Calculated properties

Task: estimate the PET-OMat-S (machine-learned potential) result for A15 trivanadium silicide (at 8 GPa) (remark: without LO-TO splitting).
Answer: highest phonon wavenumber at q = 0 (without LO–TO splitting) 367 cm^-1

Q: What does SevenNet-0 (machine-learned potential) give for orthorhombic ordered Na0.5Li0.5TaO3 [Amm2] (remark: without LO-TO splitting)?
A: The highest phonon wavenumber at q = 0 (without LO–TO splitting) is 869 cm^-1.

Task: estimate the MACE-MPA-0 (machine-learned potential) result for rhombohedral LaScB2O6 [R-3] (remark: without LO-TO splitting).
Answer: highest phonon wavenumber at q = 0 (without LO–TO splitting) 1180 cm^-1

Task: estimate the DFT-PBEsol result for a 2D sheet of HfSTe (+0.5% biaxial strain in its plane) (remark: without LO-TO splitting).
Answer: highest phonon wavenumber at q = 0 (without LO–TO splitting) 291 cm^-1

Task: estimate the AM05 result for gamma′-NbCo3 (-3% biaxial strain in the (001) plane) (remark: without LO-TO splitting).
Answer: highest phonon wavenumber at q = 0 (without LO–TO splitting) 300 cm^-1

Task: estimate the DFT-PBEsol result for monoclinic AgMgBO3 [C2/c] (on the lattice of NaMgBO3) (remark: without LO-TO splitting).
Answer: highest phonon wavenumber at q = 0 (without LO–TO splitting) 1231 cm^-1

Q: What does DFT-PBE give for cubic Cu2NiSn [F-43m] (remark: without LO-TO splitting)?
A: The highest phonon wavenumber at q = 0 (without LO–TO splitting) is 195 cm^-1.

Q: What does DFT-PBE give for cubic LaIn3 [Pm-3m] (remark: without LO-TO splitting)?
A: The highest phonon wavenumber at q = 0 (without LO–TO splitting) is 138 cm^-1.

Q: What does SevenNet-l3i5 (machine-learned potential) give for rhombohedral PtMgO2 [R-3m] (remark: without LO-TO splitting)?
A: The highest phonon wavenumber at q = 0 (without LO–TO splitting) is 739 cm^-1.

Q: What does SevenNet-l3i5 (machine-learned potential) give for rhombohedral CdPbO3 [R32] (remark: without LO-TO splitting)?
A: The highest phonon wavenumber at q = 0 (without LO–TO splitting) is 536 cm^-1.

Q: What does PET-OMAD-S (machine-learned potential) give for trigonal Bi2O3 (bismuth oxide) [P-3m1] (remark: without LO-TO splitting)?
A: The highest phonon wavenumber at q = 0 (without LO–TO splitting) is 406 cm^-1.

Experimentally, InAs (P63mc) has a highest zone-centre phonon of 217.2 cm⁻¹ (nanostructure, 78 K, Raman scattering).
Q: What does GFN1-xTB (tight binding) give for wurtzite indium arsenide (-3% biaxial strain in the (0001) plane) (remark: without LO-TO splitting)?
A: The highest phonon wavenumber at q = 0 (without LO–TO splitting) is 245 cm^-1.